When Al8CuRhW2 (P312) is calculated with DFT (PBEsol), the wavenumber of the lowest-lying optical phonon at the Brillouin zone centre (negative if imaginary) is 96.10 cm-1, the phonon-limited in-plane resistivity ρ_ab at 300 K is 92.23 μΩ-cm, the phonon-limited resistivity along the c axis at 300 K is 95.93 μΩ-cm, the dimensionless electron–phonon coupling λ_el-ph is 0.583 and the electron MFP at 300 K is 3.980 nm.
We ran DFT (PBEsol) on PdLaSi (I4_1md) (+1.5% uniaxial strain along [110]) and found that its wavenumber of the lowest-lying optical phonon at the Brillouin zone centre (negative if imaginary) is 71.35 cm-1.
We ran MACE-MPA-0 (machine-learned potential) on BiRhLaO6 (P312) and found that its wavenumber of the lowest-lying optical phonon at the Brillouin zone centre (negative if imaginary) is 97.41 cm-1.
We ran DFT (PBEsol) on GaIn4Sb5 (I-4) and found that its wavenumber of the lowest-lying optical phonon at the Brillouin zone centre (negative if imaginary) is 48.99 cm-1, its lattice thermal conductivity (κ_xx + κ_yy + κ_zz)/3 at 300 K is 9.538 W/(m·K), its κ_lat ⊥ c at 300 K is 9.633 W/(m·K), its c-axis lattice thermal conductivity at 300 K is 9.346 W/(m·K) and its orientation-averaged phonon thermal conductivity at 300 K for isotopically pure material is 9.576 W/(m·K).
We ran SevenNet-l3i5 (machine-learned potential) on GaPdBa2 (R3m) and found that its wavenumber of the lowest-lying optical phonon at the Brillouin zone centre (negative if imaginary) is 36.74 cm-1.
When PbMgGeO4 (Pmc2_1) is calculated with DFT (r2SCAN), the wavenumber of the lowest-lying optical phonon at the Brillouin zone centre (negative if imaginary) is 66.40 cm-1.
We ran DFT (r2SCAN) on GaTl2La3 (P-3m1) and found that its wavenumber of the lowest-lying optical phonon at the Brillouin zone centre (negative if imaginary) is 46.18 cm-1.
When SnAu (P-6m2) is calculated with DFT (PBEsol), the wavenumber of the lowest-lying optical phonon at the Brillouin zone centre (negative if imaginary) is 74.66 cm-1.
We ran PET-OMat-S (machine-learned potential) on Ag3Pt5 (Cmmm) and found that its wavenumber of the lowest-lying optical phonon at the Brillouin zone centre (negative if imaginary) is 70.76 cm-1.
We ran MACE-MPA-0 (machine-learned potential) on Rb4Se3S (P3m1) and found that its wavenumber of the lowest-lying optical phonon at the Brillouin zone centre (negative if imaginary) is 35.88 cm-1.
We ran SevenNet-0 (machine-learned potential) on GaInCu2Se2S2 (Fmm2) and found that its wavenumber of the lowest-lying optical phonon at the Brillouin zone centre (negative if imaginary) is 57.41 cm-1.
We ran EAM (force field) on MoW2Ta (Immm) and found that its wavenumber of the lowest-lying optical phonon at the Brillouin zone centre (negative if imaginary) is 119.5 cm-1.
We ran PET-OMAD-S+D3(BJ) (machine-learned potential) on MgBa4Te5 (R-3m) and found that its wavenumber of the lowest-lying optical phonon at the Brillouin zone centre (negative if imaginary) is 36.63 cm-1.
When Rh2O3(II)-type In2O3 (+1.5% uniaxial strain along [010]) is calculated with DFT (PBEsol), the wavenumber of the lowest-lying optical phonon at the Brillouin zone centre (negative if imaginary) is 93.02 cm-1.
When ZrHfS3Se (Pm) (+1% uniaxial strain along [001]) is calculated with HSE06+D3, the wavenumber of the lowest-lying optical phonon at the Brillouin zone centre (negative if imaginary) is 62.45 cm-1.
We ran DFT (PBEsol) on C40 CrSi2 (P6222) (-2.4% uniaxial strain along [0001]) and found that its wavenumber of the lowest-lying optical phonon at the Brillouin zone centre (negative if imaginary) is 204.8 cm-1, its lattice thermal conductivity (κ_xx + κ_yy + κ_zz)/3 at 300 K is 25.76 W/(m·K), its κ_lat ⊥ c at 300 K is 20.89 W/(m·K), its c-axis lattice thermal conductivity at 300 K is 35.48 W/(m·K) and its orientation-averaged phonon thermal conductivity at 300 K for isotopically pure material is 27.07 W/(m·K). Measurements on unstrained CrSi2 (P6222) find a thermal conductivity of 6.28 W/(m K), a thermal conductivity of 10.5 W/(m K) (single crystal, in the basal plane, 300 K, less the electrons' part) and a thermal conductivity of 14.5 W/(m K) (single crystal, along c, 300 K, less the electrons' part).